At the DFT-PBEsol level, cubic Nb6BiSb (space group Pm-3) shows an E_form of -0.20 eV atom⁻¹.
According to PBE+D3(BJ), hexagonal Al4AsPTe3 (space group P-6m2) (remark: doubtful: it includes the strain energy of another functional's geometry) has an E_form of 0.17 eV atom⁻¹.
At the DFT-PBE level, hexagonal Ba6SiN2Te (space group P-6m2) shows an E_form of -0.69 eV atom⁻¹.
According to optB88-vdW, monoclinic BaScGa8 (space group C2/m) (remark: doubtful: it includes the strain energy of another functional's geometry) has an E_form of -0.34 eV atom⁻¹.
At the PBE+U level, orthorhombic KSrCrO3 (space group Cmce) shows an E_form of -2.29 eV atom⁻¹.
According to DFT (r2SCAN), orthorhombic W2Co3Ni3 (space group Pmmm) (remark: doubtful: it includes the strain energy of another functional's geometry) has an E_form of 0.13 eV atom⁻¹.
According to DFT-PBEsol, YAg2InH8 (space group I-4) has an E_form of 0.05 eV atom⁻¹.
According to DFT (r2SCAN), tetragonal ordered CdS0.6Te0.4 (space group I-4m2) (remark: doubtful: it includes the strain energy of another functional's geometry) has an E_form of -0.67 eV atom⁻¹.
At the PET-OMat-S (machine-learned potential) level, orthorhombic Al2GaPAs2 (space group Imm2) shows an E_form of -0.46 eV atom⁻¹.
According to DFT (r2SCAN), HfZr2SiO8 (space group Amm2) has an E_form of -3.37 eV atom⁻¹.
According to PBE+U, triclinic Ba3NbV2O9 (space group P1) has an E_form of -3.06 eV atom⁻¹.
At the TPSS level, orthorhombic AlB3N3Sb (space group Pmm2) (remark: doubtful: it includes the strain energy of another functional's geometry) shows an E_form of 0.06 eV atom⁻¹.
According to DFT-PBE, B4Al4NP7 (space group Cm) has an E_form of -0.19 eV atom⁻¹.
At the DFT-PBEsol level, trigonal GeNbCSn (space group P3m1) shows an E_form of 0.70 eV atom⁻¹.
In the lab, Ni3Al (Pm-3m) shows a formation enthalpy of -153.1 kJ/mol (cubic, 298 K). According to DFT (r2SCAN), gamma′-Ni3Al (space group Pm-3m) (remark: doubtful: it includes the strain energy of another functional's geometry) has an E_form of -0.43 eV atom⁻¹.
Measurements on LiNbO3 (R3c) find a formation enthalpy of -1365.2 kJ/mol (hexagonal, 298 K). At the MACE-MPA-0 (machine-learned potential) level, ferroelectric LiNbO3 (started as Cc) shows an E_form of -2.64 eV atom⁻¹.
At the DFT-PBEsol level, Ni3Al4 (space group C2/m) shows an E_form of -0.41 eV atom⁻¹.
According to TPSS, orthorhombic TiWAl2 (space group Pmmm) has an E_form of -0.23 eV atom⁻¹.
According to PET-OMat-S (machine-learned potential), hexagonal NbVN2 (space group P-6) has an E_form of -1.13 eV atom⁻¹.
At the PW91 level, trigonal Au3Cu5Sn8 (space group P-3m1) (remark: doubtful: it includes the strain energy of another functional's geometry) shows an E_form of -0.08 eV atom⁻¹.
At the DFT-PBE level, rhombohedral AlB4N5 (space group R3m) (remark: doubtful: it includes the strain energy of another functional's geometry) shows an E_form of -1.03 eV atom⁻¹.
When CoTi (Pm-3m) is measured, the formation enthalpy is -82.6 kJ/mol (298 K, direct synthesis calorimetry). At the WC level, cubic CoTi (space group Pm-3m) shows an E_form of -0.42 eV atom⁻¹.
At the DFT-PBE level, trigonal Ga3P2Sb (space group P3m1) (remark: doubtful: it includes the strain energy of another functional's geometry) shows an E_form of -0.25 eV atom⁻¹.
According to DFT-PBEsol, tetragonal CoRuSn4 (space group P4/mmm) has an E_form of -0.10 eV atom⁻¹.
According to DFT-PBEsol, trigonal ordered HgS0.5Se0.5 (space group P3m1) has an E_form of -0.18 eV atom⁻¹.
According to DFT-PBE, trigonal Rb2PtSi2 (space group P-3m1) has an E_form of -0.05 eV atom⁻¹.
According to r2SCAN+D3(BJ), orthorhombic ordered MoSe1.5Te0.5 (space group Imm2) has an E_form of -0.63 eV atom⁻¹.
At the PBE+rVV10L level, cubic CSiO4 (space group F-43m) shows an E_form of -1.69 eV atom⁻¹.
According to SevenNet-l3i5 (machine-learned potential), hexagonal ordered W0.5Mo0.5Te2 (space group P-6m2) (remark: doubtful: it includes the strain energy of another functional's geometry) has an E_form of -0.20 eV atom⁻¹.
According to DFT-PBEsol, rhombohedral ordered Zr0.75Hf0.25S2 (space group R-3m) has an E_form of -1.37 eV atom⁻¹.
At the DFT-PBEsol level, tetragonal ordered Cu2Ge0.5Si0.5O4 (space group I-4) shows an E_form of -1.14 eV atom⁻¹.
At the rSCAN level, pyrite-type CdS2 shows an E_form of -0.49 eV atom⁻¹.